DFT results

compound & symmetry & case & experiment & functional & volume [Å³ per atom] \\
\hline
LaPtSi & I41md, No. 109 & - & - & MS1 & 22.0 \\
Sc2InAlN4 & P3m1, No. 156 & - & - & GGA-PBEsol & 13.5 \\
Be2Ge2PAs3 & C2 & - & - & PBEsol+D3(BJ) & 18.5 \\
selenium oxydifluoride & Pca21, No. 29 & - & volume = 16.44 Å³/atom (diffraction) & r²SCAN+D3(BJ) & 15.8 \\
K2PbGeBr6 & R3, No. 146 & at 3 GPa & - & SevenNet-l3i5 (machine-learned potential) & 31.6 \\
AlInF4 & C2/c, No. 15 & - & - & r²SCAN & 13.4 \\
BeCuAs & R-3m, No. 166 & - & - & GGA-PBEsol & 13.8 \\
ZrTaB4 & P6/mmm, No. 191 & 2 + 2 superlattice & - & r²SCAN & 9.7 \\
K2GeSeTe & P21/m, No. 11 & - & - & GGA-PBEsol & 35.1 \\
NbW & P4/nmm, No. 129 & - & - & PET-OMAD-S (machine-learned potential) & 16.6 \\
SrCaCdAsSb & Cmc21, No. 36 & - & - & PET-OMat-S (machine-learned potential) & 30.0 \\
rock-salt barium telluride & Fm-3m, No. 225 & - & volume = 42.62 Å³/atom (diffraction) & r²SCAN & 44.0 \\